DFT results

HSE06 gives cubic LiPd2In (space group Fm-3m, cubic) (on the lattice of ZrPd2In) a calculated electronic band gap of 0.00 eV.
PET-OMat-S (machine-learned potential) predicts that trigonal Ir2CoPtSi2 (space group P3m1, trigonal) (remark: without LO-TO splitting) has a highest optical phonon frequency at Γ of 359 cm-1.
GAM gives trigonal Ga4N2PAs (space group P3m1, trigonal) (P3m1 order with 30% unlike pairs) (remark: doubtful: it includes the strain energy of another functional's geometry) a heat of formation of 0.02 eV atom⁻¹.
Experimentally, unstrained RuSi0.5Ge0.5 (alloy, P213) has a band gap of 0.2 eV (electrical transport). HSE06@PBE gives Ru2GeSi (space group P21) (+1.2% biaxial strain in the (010) plane) (remark: doubtful) a calculated smallest valence-to-conduction band gap at the same k-point of 0.327 eV.
MS0 gives orthorhombic C14H8N2Se3 (space group Pca21, orthorhombic) (at 8 GPa) a reciprocal of the direction-averaged inverse hole effective mass of 1.049 mₑ.
PBEsol predicts that tetragonal SrLi4Ge3 (space group P4/mmm, tetragonal) has a volume per atom of 20.3 A^3/atom.
GLLB-SC predicts that orthorhombic V2MoO8 (space group Cmm2, orthorhombic) has a reciprocal of the direction-averaged inverse hole effective mass of 2.154 mₑ.
PBEsol+D3(BJ) gives triclinic C6H8O4 (space group P1, triclinic) a calculated smallest valence-to-conduction band gap at the same k-point of 3.225 eV.
PBEsol gives monoclinic dicesium pentasulfide (space group C2/m, monoclinic) a Debye temperature (elastic) of 179.8 K.
MACE-MPA-0 (machine-learned potential) predicts that rhombohedral Ru3IrCo3 (space group R3m, rhombohedral) has a Hill-averaged shear modulus GH of 152.3 GPa, a Hill Young's modulus EH of 384.3 GPa, an elastic constant C11 of 533.1 GPa, an elastic constant C12 of 186.6 GPa, an elastic constant C13 of 132.2 GPa and an elastic constant C33 of 462.7 GPa.
In the lab, unstrained WB (I41/amd) shows a volume of 10.27 Å³/atom (diffraction). HSE06 gives CrB-type tungsten monoboride (-1.6% uniaxial strain along [010]) a volume per atom of 10.2 A^3/atom.
r²SCAN predicts that trigonal MnFe2Co4Pt2 (space group P3m1, trigonal) (-2% biaxial strain in the (0001) plane) has a density of states within about 0.2 eV of the Fermi energy of 0.714 states/eV per atom, a spin polarization around the Fermi energy of -56.19 % and a largest atomic spin magnetic moment of 3.239 μ_B.
Measurements on C6H6O4 (P21) at ambient pressure find a volume of 9.73 Å³/atom (173 K, diffraction). r2SCAN+D3(BJ)-ATM predicts that monoclinic C6H6O4 (space group P21, monoclinic) (at 2 GPa) has a volume per atom of 8.3 A^3/atom.
r²SCAN predicts that orthorhombic Ca3YNP2 (space group Immm, orthorhombic) (+0.75% uniaxial strain along [001]) has a lattice parameter a of 4.560 Å, a b lattice parameter of 4.589 Å, a length of lattice vector c of 14.98 Å, a volumetric mass density of 3.021 g/cm^3, an average nearest-neighbour interatomic distance of 2.545 Å and a minimum first-shell coordination distance d_min of N of 2.280 Å.
WC predicts that trigonal SrB2O3F2 (space group P31m, trigonal) has a CBM effective mass of 0.51 mₑ.
Experiment gives unstrained BTe3O3F15 (P63/m) a volume of 15.40 Å³/atom (diffraction). PET-OMAD-S+D3(BJ) (machine-learned potential) predicts that BTe3O3F15 (space group P63/m) (-3% biaxial strain in the (0001) plane) has a volume per atom of 14.5 A^3/atom.